Simulation summary

Formula	Space group	Case	Theory	Result	experimental value
orthorhombic Al₂GaN₃	Imm2, No. 44	-	PET-MAD-S 1.6+D3(BJ) (machine-learned potential)	mean lattice thermal conductivity at 300 K 112.9 W/(m K); mean lattice thermal conductivity at 300 K with a single isotope of each element 118.9 W/(m K)	-
anhydrite (calcium sulphate)	-	+0.8% uniaxial strain along [100]	PET-OMat-S (machine-learned potential)	mean lattice thermal conductivity at 300 K 4.383 W/(m K); mean lattice thermal conductivity at 300 K with a single isotope of each element 4.415 W/(m K)	CaSO4 (Cmcm): thermal conductivity = 5.23 W/(m K) (polycrystal, 98.9% dense, 302 K, steady-state measurement on a machined disk)
NaLuO2	P63/mmc	-	r²SCAN	mean lattice thermal conductivity at 300 K 8.741 W/(m K); lattice thermal conductivity across the c axis at 300 K 10.78 W/(m K); lattice thermal conductivity along the c axis at 300 K 4.670 W/(m K); mean lattice thermal conductivity at 300 K with a single isotope of each element 8.744 W/(m K)	-
lithium niobate-type zinc metagermanate	-	-	r²SCAN	mean lattice thermal conductivity at 300 K 11.29 W/(m K); lattice thermal conductivity across the c axis at 300 K 11.10 W/(m K); lattice thermal conductivity along the c axis at 300 K 11.66 W/(m K); mean lattice thermal conductivity at 300 K with a single isotope of each element 11.52 W/(m K)	-